{"formula": "Cd3HgZnSe5", "sg": "Cm", "xc": "PET-OMat-S (machine-learned potential)", "volume [A^3/atom]": 28.7}
{"formula": "In", "case": "thin film exposing the (001) face, thickness ≈ 7 Å", "xc": "PBEsol", "work function [eV]": 4.20}
{"formula": "GeSiSO3", "sg": "P1", "xc": "PBE+D3(BJ)", "remark": "doubtful: it includes the strain energy of another functional's geometry", "mixing energy relative to GeSiO4 and GeSiS4 in the I-4 structure [meV atom⁻¹]": 36.83}
{"formula": "InI", "sg": "Cmcm", "case": "(010) surface, 18.7 Å film", "xc": "PBE+SOC", "VBM depth below vacuum [eV]": 4.77}
{"formula": "Mg4TeS3", "sg": "Pm-3m", "xc": "PBEsol", "ε∞ (isotropic average)": 6.235, "n∞ (orientational average)": 2.497, "birefringence n∥ − n⊥ relative to the optic axis": 0.000}
{"formula": "SnPtS4", "sg": "P2/m", "xc": "PET-OMAD-S+D3(BJ) (machine-learned potential)", "ΔEf [eV atom⁻¹]": -0.58}
{"formula": "ReAg2Cl6", "sg": "R-3", "case": "two-dimensional crystal, 2 monolayers", "xc": "LDA", "largest atomic spin magnetic moment [Bohr magnetons]": 1.623}
{"formula": "YTaC2", "sg": "R-3m", "case": "Hf(Ta), site fraction 1/7", "xc": "PET-OMAD-S (machine-learned potential)", "substitutional energy [eV]": 0.01}
{"formula": "ZnGa2S4", "sg": "I-42m", "case": "(101) slab, slab thickness = 13.9 Å", "xc": "PBEsol", "electron affinity (EA) [eV]": 4.34}
{"formula": "orthorhombic GeSe", "case": "two-dimensional crystal, 2 monolayers", "xc": "PBEsol", "computed E_gap [eV]": 0.95, "experiment": "GeSe (Pnma): band gap 1.26 eV (nanostructure, 4 layers, diffuse reflectance)"}
{"formula": "CuIn5Se8", "sg": "I-4m2", "case": "Cd substituting for In (6-fold site), 1 in 10", "xc": "PBEsol", "average DOS within approximately ±0.4 eV of the Fermi level [states/eV per atom]": 0.334}
{"formula": "ThCr2Si2-type BaRh2As2", "case": "(101) slab, slab thickness = 7.7 Å", "xc": "PBEsol", "average DOS within approximately ±0.2 eV of the Fermi level [states/eV per atom]": 0.302}
{"formula": "TiSSe", "sg": "P6_3mc", "case": "two-dimensional crystal, 4 monolayers", "xc": "PBEsol", "remark": "doubtful", "electron affinity (EA) [eV]": 5.85}
{"formula": "ScAlN2", "sg": "Pmm2", "xc": "SevenNet-l3i5 (machine-learned potential)", "volume [A^3/atom]": 10.1}
{"formula": "ThCr2Si2-type BaPd2As2", "case": "(100) slab, slab thickness = 8.9 Å", "xc": "PBE", "work function [eV]": 3.71}
{"formula": "MgZn3Cl8", "sg": "P1", "xc": "LDA", "conduction-band effective mass [mₑ]": 0.39}
{"formula": "epsilon-Ti2N", "sg": "P42/mnm", "case": "(001) surface, 4.5 Å film", "xc": "r²SCAN", "average DOS within approximately ±0.2 eV of the Fermi level [states/eV per atom]": 0.964}
{"formula": "alpha-cristobalite SiO2", "sg": "P4_12_12", "case": "neutral O(i), O-rich environment, 24 atoms per supercell", "xc": "PBE", "remark": "doubtful: it includes the strain energy of another functional's geometry", "formation energy [eV]": 1.97}
{"formula": "SnSi3", "sg": "Pmn2_1", "xc": "PBEsol0", "computed maximum bandgap in the neighbourhood of the Fermi energy [eV]": 1.302, "computed E_LUMO − E_HOMO [eV]": 1.302}
{"formula": "InS", "sg": "P6_3/mmc", "case": "two-dimensional crystal, 3 monolayers", "xc": "PBE+D3(BJ)", "computed minimum vertical band gap [eV]": 1.242, "experiment": "bulk InS (orthorhombic, Pnnm): smallest direct gap 2.58 eV (single crystal, 10 K, optical absorption)"}
{"formula": "ZnWO4", "sg": "P2/c", "xc": "PET-OMAD-S (machine-learned potential)", "volume [A^3/atom]": 10.9, "experiment": "volume 11.07 Å³/atom (293 K, diffraction)"}
{"formula": "SnPb3Te4", "sg": "R3m", "case": "Bi(Sn), site fraction 1/4", "xc": "PBEsol", "substitutional energy [eV]": 0.58}
{"formula": "Heusler Co2FeSi", "xc": "PBE", "remark": "doubtful", "average DOS within approximately ±0.2 eV of the Fermi level [states/eV per atom]": 0.827, "spin polarisation of the electronic states near the Fermi level [%]": -55.94}
{"formula": "Ni3Sn", "sg": "P6_3/mmc", "case": "(0001) slab, slab thickness = 4.2 Å", "xc": "LDA", "remark": "doubtful: it includes the strain energy of another functional's geometry", "surface energy per unit area [J/m2]": 2.03}
{"formula": "MgZn3O4", "sg": "Pm", "xc": "PBEsol", "unit-cell parameter a [angstrom]": 5.194, "length of lattice vector b [angstrom]": 3.255, "c-axis lattice parameter [angstrom]": 5.609, "volumetric mass density [g/cm^3]": 4.980, "mean NN distance [angstrom]": 1.971, "Mg–neighbour distance averaged over the 4 closest atoms [angstrom]": 1.968}
{"formula": "TaWMo", "sg": "Fmm2", "case": "(010) slab, slab thickness = 4.6 Å", "xc": "PET-OMat-S (machine-learned potential)", "surface energy per unit area [J/m2]": 2.68}
{"formula": "Al3GaP4", "sg": "P-43m", "xc": "PBE", "hole effective mass (harmonic mean over directions) [mₑ]": 0.312}
{"formula": "NbMoS4", "sg": "P-6m2", "case": "Bi(Mo), site fraction 1/4", "xc": "GFN1-xTB (tight binding)", "remark": "doubtful: it relaxed to a cell whose proportions differ from the given one's by over 8%", "average DOS within approximately ±0.4 eV of the Fermi level [states/eV per atom]": 0.669}
{"formula": "BaSrRh4Ge4", "sg": "C2/m", "xc": "PBEsol", "θD from elastic constants [K]": 322.3}
{"formula": "SnSi5GeC5", "sg": "Pm", "xc": "r²SCAN", "volume [A^3/atom]": 12.7}
{"formula": "MgCd2Zn3O6", "sg": "P3m1", "case": "Ga(Cd) (site 2 of 2), site fraction 1/6", "xc": "LDA", "unit-cell parameter a [angstrom]": 3.293, "c-axis lattice parameter [angstrom]": 16.07, "doped-site bond distance d_avg, averaged over the 4 nearest neighbours [angstrom]": 1.853, "change in cell volume per atom [%]": -1.406}
{"formula": "SnGeTe2", "sg": "R3m", "case": "(11-20) surface, 6.4 Å film", "xc": "PBEsol", "mean NN distance [angstrom]": 2.761, "vertical distance between the film's topmost and bottommost nuclei [angstrom]": 4.367, "shortest interatomic distance d_min [angstrom]": 2.560}